Calculated properties

Measurements on NaF (Fm-3m) find a bulk modulus of 48.5 GPa. At the DFT-LDA level, sodium fluoride [P6₃/mmc] shows a bulk modulus of 48 GPa.
According to PBE+D3(BJ), InGaS₂ [P-6m2] has a bulk modulus of 31 GPa.
According to MACE-MPA-0 (machine-learned potential), TiMoSi₂ [P2₁/m] (remark: doubtful: it relaxed to a cell whose proportions differ from the given one's by over 8%) has a bulk modulus of 167 GPa.
According to SevenNet-l3i5 (machine-learned potential), MnCoNiAl [P4mm] has a bulk modulus of 177 GPa.
According to PET-MAD-S 1.6 (machine-learned potential), Ti3Mo3C2N4 [P3m1] has a bulk modulus of 285 GPa.
Experimentally, Ru (P63/mmc) has a bulk modulus of 321 GPa (hexagonal). At the GGA-PBE level, hexagonal close-packed ruthenium metal shows a bulk modulus of 322 GPa.
According to DFT-LDA, TaWS₄ [P-6m2] has a bulk modulus of 70 GPa.
According to revTPSS, Lu₄Bi₃P [Pm-3m] has a bulk modulus of 67 GPa.
Experiment gives WO3 (P21/c) a bulk modulus of 27 GPa. At the PET-MAD-S 1.6 (machine-learned potential) level, α-tungsten(VI) oxide [P4/nmm] shows a bulk modulus of 147 GPa.
According to PET-OMat-S (machine-learned potential), FeCoB₂ [I-4m2] has a bulk modulus of 269 GPa.
According to Tersoff (force field), Ge₁₁Si [Cm] has a bulk modulus of 77 GPa.
As measured, InAs (F-43m) has a bulk modulus of 57.9 GPa (from measured elastic constants). According to DFT-LDA, wurtzite InAs [P63mc] has a bulk modulus of 60 GPa.
Measurements on BaCl2 (Pnma) find a bulk modulus of 47.2 GPa. According to DFT-LDA, orthorhombic barium chloride [Pnma] has a bulk modulus of 43 GPa.
Experimentally, GaP (F-43m) has a bulk modulus of 88.7 GPa. According to GGA-PBEsol, zinc-blende gallium(III) phosphide has a bulk modulus of 85 GPa.
According to PET-OMat-S (machine-learned potential), Mn₂CoCuSb₂ [R3m] has a bulk modulus of 94 GPa.
At the MACE-MPA-0 (machine-learned potential) level, MnFePt₂ [Pmmm] (remark: not the ground state) shows a bulk modulus of 193 GPa.